β-FeSe [P4/nmm, No. 129] / HSEsol / theoretical energy band gap 1.61 eV
Cs2SnI6 [Fm-3m, No. 225], at the r2SCAN+rVV10 geometry / G₀W₀@r²SCAN / theoretical energy band gap 1.66 eV
TaCl4 [C2/m, No. 12] / DFT (LDA) / theoretical energy band gap 0.92 eV
delafossite CuGaO2 [R-3m, No. 166] / hybrid DFT (HSE06) / theoretical energy band gap 2.43 eV; vs measured: band gap = 2.55 eV (powder, optical absorption)
Sm2Mn3Sb4S12 [C2/m] / hybrid DFT (HSE06) (remark: 4f levels left out) / theoretical energy band gap 1.75 eV; vs measured: optical gap = 1.5 eV
PbHfO3 [Pbam, No. 55] / revPBE+D3 / theoretical energy band gap 2.64 eV; vs measured: band gap = 3.4 eV (perovskite, optical measurement)
B2 CsCl / HSEsol / theoretical energy band gap 6.53 eV; vs measured: band gap = 8.3 eV
Pb7O4(BO3)Br3 [C2/c, No. 15] / DFT-PBE (remark: it relaxed far from the starting structure) / theoretical energy band gap 2.02 eV
CsIO3 [R3m, No. 160], with r2SCAN cell and atomic positions / LC-ωPBE / theoretical energy band gap 9.44 eV; vs measured: band gap = 4.2 eV (powder)
Cd4As2Br3 [Pa-3], on the r2SCAN+rVV10 structure / G₀W₀@r²SCAN, plus r²SCAN's shift by spin-orbit coupling / theoretical energy band gap 2.12 eV
PtAs2 [Pa-3, No. 205] / DFT-PBE / theoretical energy band gap 0.00 eV; vs measured: band gap = 0.55 eV
antimonselite (Sb2Se3), at the r2SCAN+rVV10 geometry / DD-RSH-CAM with spin-orbit coupling / theoretical energy band gap 1.26 eV; vs measured: band gap = 1.2 eV (300 K)